[HSE06+D3(BJ)] Hf2S3Te in C2/m, +1% uniaxial strain along [010]: calculated min. direct gap = 0.769 eV
[r²SCAN] zirconium diselenide in No. 160: calculated min. direct gap = 1.108 eV [experiment: ZrSe2 (P-3m1): smallest direct gap = 1.61 eV]
[PBE0@PBE] AlB₅N₆ in No. 156, at 3 GPa: calculated min. direct gap = 6.790 eV
[TASK] B₃N₂As in No. 155: calculated min. direct gap = 2.377 eV
[PBEsol0] Ga₃Al₂N₂P₃ in No. 8: calculated min. direct gap = 1.492 eV
[evGW@r2SCAN] Ba₃SrTaNbO₉ in No. 156: calculated min. direct gap = 5.615 eV
[HSE06@PBE] Ba₂HfO₄ in No. 139, +1% (110) biaxial strain, out-of-plane dimension fixed: calculated min. direct gap = 5.182 eV
[GGA-PBEsol] lead(II) bromide in No. 62, keeping the PbCl₂ lattice: calculated min. direct gap = 3.006 eV
[r²SCAN] Sr₄Mg₄SnGe₃ in No. 6: calculated min. direct gap = 0.219 eV
[r²SCAN] Rb₂InAsBr₆ in No. 148: calculated min. direct gap = 0.297 eV
[HSE12s+SOC] C₁₈H₄Cl₄As₄S₄ in No. 2, +3% axial strain in the [001] direction: calculated min. direct gap = 1.524 eV
[r2SCAN+D4] tetradymite-type Bi₂Te₂Se, +0.75% axial strain in the [11̄00] direction: calculated min. direct gap = 0.459 eV [experiment: Bi2Te2Se (R-3m): band gap = 0.3 eV (n-type)]